At the HSE06 level, MgZnPbMnO6 (R3, No. 146) shows a net magnetic moment of 0.30 μB/atom.
At the LDA level, a (100)-oriented Np2Rh2In surface (P4/mbm, No. 127) (t_film = 7.5 Å) shows a net magnetic moment of 1.39 μB/atom.
At the PBEsol level, Fe5W3B8 (C2, No. 5) shows a net magnetic moment of 0.43 μB/atom.
According to r²SCAN, MoMn2B4 (Immm, No. 71) has a net magnetic moment of 0.57 μB/atom.
According to r²SCAN, Fe2Pt2PdMn2Ni (C2/m, No. 12) (remark: doubtful: it relaxed to a cell whose proportions differ from the given one's by over 8%) has a net magnetic moment of 2.04 μB/atom.
According to PBEsol, FeNi4Pt4 (I4/mmm, No. 139) has a net magnetic moment of 0.76 μB/atom.
When MnNi6Al (alloy, Pm-3m) is measured, the saturation moment per atom is 0.4662 μB (vibrating sample magnetometer down to 4.2 K). According to PBEsol, MnNi6Al (P4/mmm, No. 123) has a net magnetic moment of 0.61 μB/atom.
At the DD-RSH-CAM level, perovskite RbMnF3 (Pm-3m) (remark: not the ground state) shows a net magnetic moment of 1.00 μB/atom.
According to vdW-DF2, a (10-10)-oriented PdNi5 surface (P-3m1, No. 164) (t_film = 4.4 Å) has a net magnetic moment of 0.66 μB/atom.
At the LDA level, the (10-10) surface of NiGaF6 (R-3) (4.2 Å film) shows a net magnetic moment of 0.29 μB/atom.
According to PBEsol, a (10-10)-oriented IrNi5 surface (P-62m, No. 189) (t_film = 15.0 Å) has a net magnetic moment of 0.64 μB/atom.
According to WC, Y2CoAl (P4/mmm, No. 123) has a net magnetic moment of 0.17 μB/atom.